First-principles data

Calculations on orthorhombic Nb2 P4 Ta1 W1 (space group Pmm2, No. 25) with r2SCAN+SOC yield an electronic density of states near the Fermi level (within about 0.2 eV) of 0.389 states/eV per atom. Calculations on orthorhombic Ge1 Ta1 Ti1 (space group Fmmm, No. 69) with r2SCAN+SOC yield an electronic density of states near the Fermi level (within about 0.2 eV) of 0.586 states/eV per atom. With HISS, we obtain for monoclinic Ag3 Cu1 In2 (space group Pm, No. 6) an electronic density of states near the Fermi level (within about 0.2 eV) of 0.219 states/eV per atom. Calculations on Nb3Mo3AlSn (space group R3) with optB86b-vdW yield an electronic density of states near the Fermi level (within about 0.2 eV) of 0.710 states/eV per atom. With HSE06 hybrid DFT, we obtain for hcp cobalt metal (space group P63/mmc, No. 194) (+2% [1-100] uniaxial strain, lateral dimensions fixed) (remark: doubtful: it relaxed to a cell whose proportions differ from the given one's by over 8%) an electronic density of states near the Fermi level (within about 0.2 eV) of 0.582 states/eV per atom, a spin polarization near E_F of -63.20 %, a largest single-site spin moment (m_max) of 2.240 Bohr magnetons, a total energy per atom referenced to zero strain of -9.687 meV atom⁻¹ and a stress along the uniaxial loading direction (positive for tension) of 3.837 GPa. In experiments on unstrained Co (P63/mmc), the ordered moment is 1.71 μB (powder, for Co). Calculations on rhombohedral Ca1 La1 Se2 (space group R-3m, No. 166) with DFT (PBEsol) yield an electronic density of states near the Fermi level (within about 0.2 eV) of 0.418 states/eV per atom, an average v_F of 5.456 10⁵ m/s, a G_Hill of 34.83 GPa, a polycrystalline Young's modulus (Hill) of 88.17 GPa, an elastic tensor component C11 of 106.9 GPa and an elastic tensor component C12 of 32.31 GPa. Calculations on BP (space group P63/mmc) with WC yield an electronic density of states near the Fermi level (within about 0.2 eV) of 0.257 states/eV per atom, an average v_F of 10.56 10⁵ m/s and an energy difference ΔE with respect to the zincblende phase of 1093 meV atom⁻¹. Calculations on cubic Ir1 Sn2 (space group Fm-3m, No. 225) with mBEEF yield an electronic density of states near the Fermi level (within about 0.2 eV) of 0.400 states/eV per atom and an average v_F of 8.083 10⁵ m/s.